Q: What does PET-MAD-S 1.6 (machine-learned potential) give for orthorhombic TaCuLi₂Se₂S₂ in Fmm2, #42?
A: The formation energy per atom is -1.0 eV per atom.

Task: estimate the DFT-PBEsol result for trigonal In₃Au₃Ni₃Cu in P3m1, #156.
Answer: density of states within about 0.2 eV of the Fermi energy 0.468 states/eV per atom

Q: What does SevenNet-0 (machine-learned potential) give for Ba2GaSnP in P21/m?
A: The Voigt–Reuss–Hill shear modulus is 12.39 GPa, the Hill-averaged Young's modulus is 32.47 GPa, the Poisson's ratio (Voigt–Reuss–Hill average) is 0.311, the longitudinal sound velocity v_l (polycrystalline) is 3.126 km/s, the shear sound speed (polycrystalline) is 1.638 km/s and the θ_D from elastic constants is 165.9 K.

Measurements on unstrained MoTe2 (hexagonal, P63/mmc) find a = 3.52, c = 13.97 Å and a density of 7.7 g/cm³ (298 K).
Q: What does r²SCAN+rVV10 give for alpha-MoTe₂ (+0.75% biaxial strain in the (11-20) plane)?
A: The lattice constant a is 3.560 Å, the c is 14.29 Å, the D_calc is 7.474 g/cm^3, the mean NN distance is 2.721 Å, the minimum first-shell distance around Mo is 2.721 Å and the longest Mo–neighbour distance in the first coordination sphere is 2.728 Å.

Task: estimate the DFT-r2SCAN result for hexagonal TiZr₃Sb₂As₂ in P-6m2, #187.
Answer: density of states within about 0.4 eV of the Fermi energy 0.372 states/eV per atom

Task: estimate the DFT-HSE06 result for trigonal Nb₂MnS₄Se₂ in P3m1, #156 (spins alternating (0001) planes).
Answer: density of states within about 0.4 eV of the Fermi energy 0.293 states/eV per atom and maximum local spin moment 3.804 Bohr magnetons

Task: estimate the DFT-PBEsol result for Nb2W5 in R-3m (+2% biaxial strain in the (11-20) plane).
Answer: calculated E_g 0.0 eV

Experimentally, SnZnAs2 (I-42d) has a band gap of 0.7 eV (polycrystal, thermal gap from Arrhenius slope of high-temperature conductivity).
Task: estimate the N12 result for chalcopyrite SnZnAs₂.
Answer: calculated E_g 0.0 eV